Computed values

Calculations on Ba2ClO3Sc (P4/nmm) with GGA-PBEsol yield an atomic volume of 18.2 Å³/atom. With HSE06 hybrid DFT, we obtain for NiSeTe (P3m1) an atomic volume of 20.5 Å³/atom. Calculations on Al6CuPt2 (P-3m1) with GGA-PBEsol yield an atomic volume of 16.6 Å³/atom. With r2SCAN meta-GGA, we obtain for InPd3 (Pm-3m) (+0.8% uniaxial deformation along [110]) an atomic volume of 16.0 Å³/atom. With r2SCAN meta-GGA, we obtain for BaP2Ru2 (Fmmm) an atomic volume of 19.9 Å³/atom. Calculations on SeZn (P4_2/mnm) with GGA-PBEsol yield an atomic volume of 23.5 Å³/atom. As measured, SeZn (F-43m) has a volume of 22.76 Å³/atom (diffraction). Calculations on Hf2SiGe3N8 (C2/m) with SevenNet-l3i5 (machine-learned potential) yield an atomic volume of 11.1 Å³/atom. With TPSS, we obtain for ordered Mo0.5W1.5Nb (P4/mmm) an atomic volume of 16.4 Å³/atom. Calculations on MoV7 (I4/mmm) with GGA-PBEsol yield an atomic volume of 13.2 Å³/atom. With r2SCAN+SOC, we obtain for Hf2PtTa3 (R-3m) an atomic volume of 19.1 Å³/atom. With WC, we obtain for InPSr (P3m1) an atomic volume of 27.9 Å³/atom. With r2SCAN+D3(BJ), we obtain for 3R-MoSe2 (R3m) an atomic volume of 20.5 Å³/atom. Calculations on HgCd3S2Se2 (R3m) with HSE06 hybrid DFT yield an atomic volume of 21.8 Å³/atom. With GGA-PBEsol, we obtain for BeTe (F-43m) an atomic volume of 22.0 Å³/atom. With r2SCAN meta-GGA, we obtain for ZrNb5 (Cmmm) (at 7.5 GPa) an atomic volume of 17.9 Å³/atom. Calculations on CuIn3P2S2 (P-4m2) with r2SCAN+SOC yield an atomic volume of 23.4 Å³/atom. Calculations on Bi2Ge2O5 (P-3m1) with r2SCAN+rVV10 yield an atomic volume of 15.1 Å³/atom. With r2SCAN meta-GGA, we obtain for ordered PbCdS0.5Se1.5 (Pm) an atomic volume of 25.4 Å³/atom. With r2SCAN meta-GGA, we obtain for Ti3Se (Cmcm) an atomic volume of 16.3 Å³/atom. Calculations on Al4SrY (F-43m) (-1% isotropic strain within the (110) plane) with DFT-LDA yield an atomic volume of 20.2 Å³/atom. With r2SCAN meta-GGA, we obtain for FH3K4 (I4/mmm) (at a pressure of 1.5 GPa) an atomic volume of 19.9 Å³/atom. Calculations on Cu2Se2SiTe2Zn (Fmm2) (-2% uniaxial deformation along [001]) with HSE06 hybrid DFT yield an atomic volume of 24.0 Å³/atom. With HSE06 hybrid DFT, we obtain for InN (P63/mmc) an atomic volume of 12.8 Å³/atom. Experimentally, InN (P63mc) has a volume of 15.39 Å³/atom (diffraction). With PET-OMAD-S (machine-learned potential), we obtain for AlSc2Ga2N5 (R-3m) an atomic volume of 9.9 Å³/atom. Calculations on Cr3MnSn2 (P4mm) with MACE-MPA-0 (machine-learned potential) yield an atomic volume of 14.9 Å³/atom. Calculations on CaGa2PdSn (Fmm2) with HSE06 hybrid DFT yield an atomic volume of 21.2 Å³/atom. With MACE-MPA-0 (machine-learned potential), we obtain for CuRh (R-3m) an atomic volume of 13.3 Å³/atom. With optB88-vdW, we obtain for Zr4PdLi (P4/mmm) an atomic volume of 20.5 Å³/atom. Calculations on Nb2VCu2 (Fmmm) with GGA-PBEsol (remark: doubtful: it relaxed to a cell whose proportions differ from the given one's by over 8%) yield an atomic volume of 14.3 Å³/atom. Calculations on KTlI2 (R3m) with WC yield an atomic volume of 42.4 Å³/atom. With HSE06 hybrid DFT, we obtain for MoO8V2 (Cmm2) (-2% uniaxial deformation along [001]) (remark: doubtful: it relaxed to a cell whose proportions differ from the given one's by over 8%) an atomic volume of 14.0 Å³/atom. In experiments on unstrained MoO8V2 (Cmm2), the volume is 13.18 Å³/atom (diffraction). With GGA-PBEsol, we obtain for SrPt3Tl2 (P6/mmm) an atomic volume of 21.2 Å³/atom.